strontium titanium ruthenium sulfide Sr$_2$TiRuS$_6$ (I4/m, No. 87)
functional: MACE-MPA-0 (machine-learned potential)
VRH shear modulus G: 30.16 GPa
VRH Young's modulus: 80.74 GPa
c$_{11}$: 126.4 GPa
c$_{12}$: 59.11 GPa
c$_{13}$: 63.49 GPa
c$_{33}$: 124.7 GPa

zinc-blende TiC (F-43m)
functional: PBEsol
VRH shear modulus G: 33.99 GPa
VRH Young's modulus: 95.73 GPa
c$_{11}$: 195.2 GPa
c$_{12}$: 163.4 GPa
c$_{44}$: 56.25 GPa
experiment: TiC (Fm-3m): shear modulus = 186 GPa (single crystal, 298 K); TiC (fcc, Fm-3m): Young's modulus = 470 GPa

intermetallic LiIn (Pm$\bar{3}$m, No. 221), constrained to the RhIn lattice
functional: MACE-MPA-0 (machine-learned potential)
VRH shear modulus G: 31.74 GPa
VRH Young's modulus: 82.56 GPa
c$_{11}$: 90.56 GPa
c$_{12}$: 58.23 GPa
c$_{44}$: 49.74 GPa
ν$_H$: 0.301

Ga$_3$NP$_2$ (P3m1, No. 156)
functional: revPBE
VRH shear modulus G: 49.25 GPa
VRH Young's modulus: 124.0 GPa
c$_{11}$: 147.2 GPa
c$_{12}$: 56.16 GPa
c$_{13}$: 42.91 GPa
c$_{33}$: 193.8 GPa

ordered Ge$_{0.75}$Sn$_{0.25}$ (P$\bar{4}$m2, No. 115)
functional: GFN1-xTB (tight binding)
VRH shear modulus G: 26.93 GPa
VRH Young's modulus: 71.48 GPa
c$_{11}$: 106.5 GPa
c$_{12}$: 45.21 GPa
c$_{13}$: 55.80 GPa
c$_{33}$: 93.51 GPa

Ta$_2$NbCN$_2$ (Cm, No. 8), Cm-type order, 67% pairs of dissimilar atoms
functional: PET-OMat-S (machine-learned potential)
VRH shear modulus G: 159.1 GPa
VRH Young's modulus: 402.5 GPa
highest phonon frequency at q = 0 for the cell used in the calculation: 722.7 cm⁻¹
ΔE relative to the Pm configuration: 4.650 meV/atom

wurtzite AlN (P63mc)
functional: LDA
VRH shear modulus G: 123.3 GPa
VRH Young's modulus: 308.2 GPa
c$_{11}$: 386.8 GPa
c$_{12}$: 138.7 GPa
c$_{13}$: 106.7 GPa
experiment: shear modulus = 126 GPa (ceramic, hot-pressed), Young's modulus = 340 GPa, C11 = 390 GPa (wurtzite), C12 = 148.5 GPa (single crystal, 300 K), C13 = 99 GPa

zinc-blende AlP (F-43m)
functional: PBE+D3(BJ)
VRH shear modulus G: 47.01 GPa
VRH Young's modulus: 119.2 GPa
c$_{11}$: 127.5 GPa
c$_{12}$: 64.63 GPa
c$_{44}$: 61.53 GPa